Computed values

compound; symmetry; case; method; remark; result; observed
C8H8OSe2; P-1; pressurized to 0.5 GPa; r2SCAN+rVV10; -; reciprocal of the direction-averaged inverse hole effective mass 2.082 mₑ; -
Cu2VSeS3; Cm; -; rev-vdW-DF2; -; formation energy from the elements -0.5 eV atom⁻¹; -
Mn2CoGe; F-43m; pressurized to 12 GPa; DFT (r2SCAN); doubtful; "lattice constant a 5.648 angstrom; density ρ 8.902 g cm⁻³; avg. NN distance r_NN 2.446 angstrom; shortest bond length from Co to its first coordination sphere 2.446 angstrom; longest Co–X distance (X = first-shell neighbor) 2.446 angstrom"; Mn2CoGe (F-43m) at ambient pressure: a = 5.8 Å (polycrystal, powder XRD)
PtAs; P63/mmc; -; HISS+SOC; -; calculated bandgap energy 0.0 eV; -
VFeIrNi; Pmmm; biaxially strained by +1% in the (001) plane; optB86b-vdW; doubtful; magnetic moment 0.4 μB/atom; -
Zr4N3; R3m; biaxially strained by -1.6% in the (0001) plane; DFT-PBEsol; doubtful: the average over energy may be far from the value at the Fermi level itself, and can even change the other way; density of states within about 0.2 eV of the Fermi energy 0.576 states/eV per atom; -
Zr4O2SbS; P-6m2; applied [0001]–[1-100] shear of +2.25%; DFT-PBEsol; -; "density of states within about 0.2 eV of the Fermi energy 0.485 states/eV per atom; energy relative to the unstrained structure 2.135 meV per atom; shear stress component 1.947 GPa"; -
Ti2Si2MoC5; P3m1; P3m1 order with 0% unlike pairs; PET-MAD-S 1.6 (machine-learned potential); -; relative energy vs. the P3m1 ordering with 25% heteroatomic pairs 7.671 meV per atom; -
Zr2TiS2Se4; P3m1; -; MS-PBEl; -; calculated bandgap energy 0.2 eV; -
Mn7Pd9; I4/mmm; biaxially strained by -1.2% in the (110) plane; PBEsol+DMFT; not the ground state; "largest persistent d-electron local moment in the paramagnet 4.004 μB; largest instantaneous d-electron local moment 4.087 μB"; -
Sc2Ir3Sn2; R3m; -; PBEsol+SOC; -; density of states within about 0.2 eV of the Fermi energy 0.402 states/eV per atom; -
NaBa2O6Br; Fm-3m; -; PBEsol+D3(BJ); -; calculated min. direct gap 0.752 eV; -
NaGaS2; I-42d; fixed AgGaS2 cell; PET-OMat-S (machine-learned potential); -; "Hill-averaged shear modulus G_H 6.35 GPa; Hill-averaged Young's modulus 18.39 GPa; C11 75.94 GPa; C12 56.56 GPa; C13 54.93 GPa; C33 61.35 GPa"; -
HfZrTi2Ge8; Pmm2; -; vdW-DF3-opt2; -; density of states within about 0.4 eV of the Fermi energy 0.357 states/eV per atom; -
La2YScGa4; P4/mmm; -; DFT (r2SCAN); -; "density ρ 6.069 g cm⁻³; avg. NN distance r_NN 3.066 angstrom; lattice constant a 5.118 angstrom; lattice parameter c 7.213 angstrom; average Y-site bond length (8 nearest neighbors) 2.995 angstrom"; -
CuGaTi2O6; R3; biaxially strained by -1.2% in the (10-10) plane; hybrid DFT (HSE06); -; calculated min. direct gap 2.112 eV; -